Within r2SCAN, monoclinic Ge2Sb2Te3S2 (Cm) (at the lattice parameters of Sn2Sb2Te3S2) is found to have a mean nearest-neighbor separation of 2.624 Å and a mean Ge-site bond distance (CN = 6) of 3.047 Å. triclinic ordered Hg0.5Zn0.5Se0.5Te0.5 (P1) (ordering with P1 symmetry, 58% of pairs unlike) was studied in PBEsol, where its average volume per atom equals 28 Å3/atom. trigonal Ba3Fe2GeO9 (P-3m1) was studied in r2SCAN (remark: doubtful), where its density of electronic states g(E) within roughly 0.4 eV on either side of the Fermi level equals 0.240 states/eV per atom. In the lab, Fe3Ge (Pm-3m) shows an ordered moment of 2.2 μB (for Fe, by magnetisation measurements). Within LDA, L12 Fe3Ge is found to have a density of electronic states g(E) within roughly 0.2 eV on either side of the Fermi level of 1.162 states/eV per atom, an avg. Fermi velocity vF of 1.869 10⁵ m/s, a spin polarization around the Fermi energy of -42.30 %, a maximum spin magnetic moment on a single atom of 1.853 Bohr magnetons, an E_MAE (easy axis > 0) of 0.000 meV atom⁻¹ and a volumetric magnetocrystalline anisotropy Kmc (positive for easy axis, negative for easy plane) of 0.000 MJ/m³. Within r2SCAN, triclinic ordered CuIn0.5Al0.5S0.5Se1.5 (P1) is found to have an average volume per atom of 22 Å3/atom. Within PBEsol, rhombohedral potassium thallium iodide (KTlI2) (R-3m) is found to have a calculated bandgap of 2.9 eV. orthorhombic In4Sb3Se (Cmmm) was studied in BEEF-vdW, where its average volume per atom equals 29 Å3/atom. Within PBEsol, CsNaBr2 (P4/nmm) (-1.5% biaxial strain in the (001) plane) is found to have an average volume per atom of 37 Å3/atom. Within PBEsol, tetragonal titanium germanide (TiGe) (P4/mmm) (remark: doubtful: the cell is unstable against strain in DFT) is found to have a C11 of 215.2 GPa, a C12 of 64.64 GPa, a C13 of 97.77 GPa, a C33 of 226.0 GPa and a C44 of 34.67 GPa. hexagonal scandium phosphide (ScP) (P-6m2) (uniaxial strain ∥ [11-20]: +3%) was studied in mTASK, where its density of electronic states g(E) within roughly 0.2 eV on either side of the Fermi level equals 0.057 states/eV per atom. Within PBEsol, tetragonal ordered SrTe0.25Se0.75 (P4/mmm) is found to have an average volume per atom of 31 Å3/atom. HfTiAg (I4mm) was studied in MS-PBEl, where its density of electronic states g(E) within roughly 0.2 eV on either side of the Fermi level equals 0.440 states/eV per atom and its avg. Fermi velocity vF equals 4.186 10⁵ m/s.